Calculations on the (100) surface of Sc4SiTe3 (I4/mmm) (5.7 Å film) with r²SCAN yield an electron work function of 3.6 eV.
Calculations on a (0001)-oriented Fe6ZrGe4 surface (R-3m, #166) (13.1 Å thick) with SOGGA (remark: not the ground state) yield an electron work function of 5.0 eV.
Calculations on a (110)-oriented Rh2AgZn3 surface (P4/mmm, #123) (8.6 Å thick) with HSE06 yield an electron work function of 4.5 eV.
Calculations on a (11-20)-oriented Ba2MgAu surface (R3m, #160) (9.5 Å thick) with SCAN+rVV10 yield an electron work function of 2.8 eV.
With HSE06, we obtain for a (0001)-oriented film of Au3Cu (~12 Å thick ({0001} of the parent hexagonal lattice), outermost Au replaced by Zn) an electron work function of 4.5 eV.
With GGA-PBEsol, we obtain for a (10-10)-oriented Mg2Au4CuSn surface (R-3m, #166) (6.6 Å thick) an electron work function of 4.3 eV.
With r²SCAN+rVV10, we obtain for a (110)-oriented Ti2V2Mn surface (I4/mmm, #139) (8.5 Å thick) an electron work function of 4.8 eV.
With r²SCAN, we obtain for a (10-10)-oriented Y3Cu2In3 surface (P-62m, #189) (6.5 Å thick) an electron work function of 3.3 eV.
With HSE06, we obtain for a (001)-oriented NiGe surface (P4/nmm, #129) (9.6 Å thick) (remark: doubtful: the k-mesh, or the interpolation on it, may be too coarse) an electron work function of 4.6 eV.
With GGA-PBEsol, we obtain for the (100) surface of VCr7 (I4/mmm) (6.0 Å film) an electron work function of 5.0 eV.
In experiments on C (monolayer graphene, P63/mmc), the work function is 4.52 eV (monolayer, scanning Kelvin probe force microscopy). Calculations on a 2D form of simple hexagonal graphite (C) (thickness 1 layer) with r²SCAN+rVV10 (remark: doubtful) yield an electron work function of 4.3 eV.
With HISS, we obtain for a neutral Ti vacancy in a sheet of Ti2MnTe6 (27-atom cell) (remark: doubtful: this k-mesh is coarse for a metal) an electron work function of 5.0 eV.
With LDA, we obtain for a (10-10)-oriented CaAgBi surface (P63mc, #186) (8.3 Å thick) an electron work function of 4.4 eV.
With HSE06, we obtain for a (101)-oriented Hf4NiAl surface (P4/mcc, #124) (4.1 Å thick) an electron work function of 3.7 eV.
With r²SCAN+D3(BJ)+SOC, we obtain for a (110)-oriented W3Mo2Ge2Si8 surface (C2/m, #12) (7.8 Å thick) an electron work function of 4.5 eV.
With HSE06+D3(BJ), we obtain for a 2D form of ScTe3 (Cmcm, #63) (thickness 1 layer) an electron work function of 4.8 eV.